{"formula": "rock-salt zirconium monoboride", "xc": "r²SCAN", "energy above the convex hull of competing phases [meV/atom]": 360, "density of states at the Fermi level [per eV per atom]": 0.55}
{"formula": "Ag3CuTa8F48", "sg": "P-1", "case": "(100) surface", "xc": "r2SCAN+D4", "specific surface energy [J/m²]": 0.1}
{"formula": "CaMg28HgCr2O32", "sg": "Fmmm, #69", "xc": "HSE06", "remark": "the magnetic order is undecided", "largest site-resolved magnetic moment [μ_B]": 3.03, "magnetisation μ_0M [T]": 0.00, "energetic preference for ferromagnetism over the lowest-lying alternative ordering [meV per magnetic atom]": -9}
{"formula": "alpha-Sr2VO4", "case": "element: V", "xc": "PBEsol+U+V (U and V by linear response)", "largest atomic magnetic moment from PBEsol+U+V [μ_B]": 0.79}
{"formula": "HoFe3Ge2", "sg": "P6_3/mmc, #194", "xc": "r²SCAN", "B_0 [GPa]": 114}
{"formula": "BiCuPtS3", "sg": "P212121", "xc": "HSE06", "calculated minimum vertical gap between the valence and conduction bands [eV]": 1.32, "calculated E_g (with SOC) [eV]": 0.96}
{"formula": "BaMg8Al4", "sg": "I4/mmm, #139", "xc": "revTPSS", "calculated density [g cm⁻³]": 2.52, "density of states at the Fermi level [per eV per atom]": 0.40}
{"formula": "Bi2AsS2", "sg": "C2/m", "xc": "HSE06", "calculated bandgap energy [eV]": 0.6}
{"formula": "Ti5In2", "sg": "C2/m, #12", "xc": "r²SCAN", "calculated density [g cm⁻³]": 6.03, "energy above the convex hull of competing phases [meV/atom]": 15, "E_coh [eV/atom]": 4.23, "density of states at the Fermi level [per eV per atom]": 0.62}
{"formula": "Be2GeSiP4", "sg": "I-4", "xc": "DD-r2SCANH with spin-orbit coupling", "calculated bandgap energy [eV]": 1.6}
{"formula": "ScZr3N4", "sg": "Pm-3m", "xc": "r2SCAN+rVV10", "calculated density [g cm⁻³]": 6.59, "energy above the convex hull of competing phases [meV/atom]": 5, "E_coh [eV/atom]": 7.27, "density of states at the Fermi level [per eV per atom]": 0.28}
{"formula": "CaMg7Hg8Cd16Se32", "sg": "P-42m, #111", "xc": "HSEsol", "calculated bandgap energy [eV]": 1.5}
{"formula": "2H-tin(IV) sulfide(0001) surface", "sg": "P-3m1, #164", "observed": "SnS2 (P-3m1): ionisation energy = 6.44 eV (single crystal, 300 K, slight surface contamination, possible band bending, XPS), electron affinity = 4.16 eV (single crystal, 300 K, slight surface contamination, possible band bending, XPS and IPES)", "xc": "band alignment in G0W0 (on r2SCAN's bands)", "IP (G0W0) [eV]": 7.50, "one-shot GW electron affinity at the most stable facet [eV]": 5.20}
{"formula": "β-Ta", "sg": "P42/mnm", "case": "(110) surface", "observed": "Ta (Im-3m): mean surface energy = 2.5 J/m² (solid at melting point)", "xc": "r²SCAN", "specific surface energy [J/m²]": 2.8}
{"formula": "Y2Mo4O15", "sg": "P2_1/c, #14", "observed": "volume = 15.79 Å³/atom (293 K, diffraction)", "xc": "HSE06", "atomic volume [Å³/atom]": 16}
{"formula": "WRu3", "sg": "Pm-3m, #221", "case": "NSP calculation", "xc": "r²SCAN", "E_form [eV/atom]": 0.0}